DFT results

Ge₃O₄ (Pbam) (sheared by +3.38% between the [100] and [010] axes) was studied in WC, where its calculated E_g^dir equals 1.619 eV. Within evGW0@r2SCAN, Ba₃ZrTi₂O₉ (Amm2) ((001) in-plane biaxial strain of +1%) is found to have a calculated E_g^dir of 3.973 eV. β-Ga2Se3 (Cc) (+1% uniaxial strain along [010], other dimensions held) was studied in WC, where its calculated E_g^dir equals 1.052 eV. When unstrained Ga2Se3 (Cc) is measured, the band gap is 2.28 eV (optical absorption edge). Within r2SCAN+D4, C5H7N11O6 (P-1) (at 0.5 GPa) is found to have a calculated E_g^dir of 1.823 eV. Within hybrid DFT (HSE06), Cd₃ZnS₄ (R3̄m) is found to have a calculated E_g^dir of 1.144 eV and a median optical transition energy E_med of 5.623 eV. In₄GaN₅ (I4̄) ((001) in-plane biaxial strain of +2.4%) was studied in hybrid DFT (HSE06), where its calculated E_g^dir equals 0.698 eV, its total energy per atom referenced to zero strain equals 8.292 meV per atom and its ⟨σ_∥⟩ (tension positive) equals 3.751 GPa. When Ga0.2In0.8N (alloy, P63mc) is measured, the band gap is 0.98 eV (film, 10 K, photoluminescence). C2H6Br2SSe (P21/c) (at 0.5 GPa) was studied in HSE06+D3(BJ), where its calculated E_g^dir equals 3.405 eV. Within hybrid DFT (HSE06), In₂TiSe₃ (P2₁/m) (fixed In₂ZrSe₃ cell) is found to have a calculated E_g^dir of 0.356 eV. CN6O (Pnma) (+0.75% biaxial strain in the (001) plane) was studied in HSE06+D3(BJ), where its calculated E_g^dir equals 4.903 eV. C12H14N4O2 (P21/c) was studied in HSE06+D3, where its calculated E_g^dir equals 4.290 eV. Bi₂Sb₄SeTe₈ (Cm) ((001) in-plane biaxial strain of +2.4%) was studied in DFT (r2SCAN), where its calculated E_g^dir equals 0.316 eV. Within DFT (r2SCAN), YAgSeTe (R3̄m) is found to have a calculated E_g^dir of 2.225 eV. C28H18N6 (P-1) was studied in GLLB-SC, where its calculated E_g^dir equals 0.505 eV. Within SCAN, Hg₂Cd₂S₃Se (Pmm2) is found to have a calculated E_g^dir of 0.298 eV. Within LDA (VWN), krypton (Fm3̄m) is found to have a calculated E_g^dir of 6.790 eV. As measured, Kr (solid, Fm-3m) has a band gap of 11.7 eV (from Wannier series limit, n=2 and 3 lines, optical exciton series). RaMgBiH (P3m1) was studied in DD-RSH-CAM, where its calculated E_g^dir equals 2.081 eV.